Simulation summary

Q: What does r2SCAN give for rhombohedral AlGaAsP (R3m, #160)?
A: The volume per atom is 21.6 A^3/atom.

Q: What does r2SCAN give for orthorhombic Cd₂MgS₃ (Imm2, #44)?
A: The volume per atom is 24.4 A^3/atom.

Q: What does r2SCAN+rVV10 give for CoCrS2 (P-4m2)?
A: The volume per atom is 17.9 A^3/atom.

Task: estimate the r2SCAN result for trigonal Sn₂HfBa₃O₉ (P-3m1, #164).
Answer: volume per atom 14.2 A^3/atom

Task: estimate the r2SCAN result for skutterudite rhodium triphosphide.
Answer: volume per atom 16.2 A^3/atom

Q: What does r2SCAN give for triclinic Hf₃Sc₄O₁₂ (P-1, #2)?
A: The volume per atom is 11.6 A^3/atom.

Task: estimate the r2SCAN result for hexagonal Cr₂As (P-62m, #189).
Answer: volume per atom 15.2 A^3/atom
When Cr2As (P4/nmm) is measured, the volume is 13.64 Å³/atom (diffraction).

Task: estimate the r2SCAN result for NdGa3(BO3)4 (R32).
Answer: volume per atom 9.8 A^3/atom
In experiments on it, the volume is 9.77 Å³/atom (diffraction).

Q: What does r2SCAN+rVV10 give for orthorhombic ZnSr₂AsP (Cmc2₁, #36)?
A: The volume per atom is 25.9 A^3/atom.

Task: estimate the r2SCAN+U result for fresnoite-type V₃Cs₂O₈.
Answer: volume per atom 18.6 A^3/atom
Experimentally, V3Cs2O8 (P4bm) has a volume of 18.47 Å³/atom (294 K, diffraction).

Q: What does r2SCAN give for Pr2SiO4(CN2) (P-1)?
A: The volume per atom is 13.7 A^3/atom.

Q: What does r2SCAN give for zinc blende beryllium monoxide?
A: The volume per atom is 6.8 A^3/atom.
In the lab, BeO (P63mc) shows a volume of 6.90 Å³/atom (diffraction).

Task: estimate the r2SCAN result for monoclinic Mo₂Zr₂C₃ (C2/m, #12).
Answer: volume per atom 13.2 A^3/atom

Task: estimate the r2SCAN+U result for tetragonal ULi₃O₄ (I4/mmm, #139).
Answer: volume per atom 10.5 A^3/atom

Task: estimate the r2SCAN+U result for ZnMnSi2O6 (C2/c).
Answer: volume per atom 11.5 A^3/atom

Q: What does r2SCAN+rVV10 give for SrMo2O5(SeO3)2 (P-1)?
A: The volume per atom is 14.5 A^3/atom.
As measured, SrMo2O5(SeO3)2 (P-1) has a volume of 14.75 Å³/atom (200 K, diffraction).